DFT results

HSE06@PBE run on Sn3SSe5 [R3], +1.5% biaxial strain in the (0001) plane finished: theoretical band gap = 0.9 eV; vs experiment: unstrained Sn3SSe5 (alloy, P-3m1): optical gap = 1.41 eV (300 K, piezoreflectance)
HSE06@PBE run on ordered Cd₀.₅Zn₀.₅WO₄ [P2], uniaxially strained by -1.5% along [010] finished: theoretical band gap = 4.7 eV
DFT (LDA) run on LuYO3 [P3m1], on the lattice of LaYO3 finished: theoretical band gap = 3.7 eV
GW (G0W0@PBE) run on AlSb [F-43m], +4.5% biaxial strain in the (111) plane finished: theoretical band gap = 0.8 eV; vs experiment: unstrained AlSb (F-43m): band gap = 1.58 eV (indirect)
WC run on SrLaGaO4 [I4mm], +2% uniaxial strain along [110] finished: theoretical band gap = 3.3 eV
DFT (LDA) run on In₂Ga₃As₃Bi₂ [R3m] finished: theoretical band gap = 0.0 eV
DFT (r2SCAN) run on GeSnC2 [P-6m2] finished: theoretical band gap = 0.9 eV
DFT-PBEsol run on cristobalite-like germanium(IV) selenide [I4̄2d] finished: theoretical band gap = 1.1 eV; vs experiment: GeSe2 (amorphous): optical gap = 2.24 eV (298 K, approximate)
hybrid DFT (HSE06) run on trigonal elemental selenium [P3₂21], ε_biax = +1.6% in the (101̄0) plane finished: theoretical band gap = 0.9 eV; vs experiment: unstrained Se (P3121): band gap = 1.8 eV (0 K)
DFT-PBEsol run on Ga₃AsP₂O₁₂ [C2], ε_biax = +1.6% in the (001) plane finished: theoretical band gap = 3.7 eV
rVV10 run on zinc monoxide (ZnO) [P4/nmm] finished: theoretical band gap = 0.0 eV; vs experiment: ZnO (wurtzite, P63mc): band gap = 3.35 eV (300 K, direct)
DFT (r2SCAN) run on CuAu-I-type GaAs₀.₅Sb₀.₅ finished: theoretical band gap = 0.3 eV; vs experiment: GaAs0.5Sb0.5 (alloy, F-43m): band gap = 0.81 eV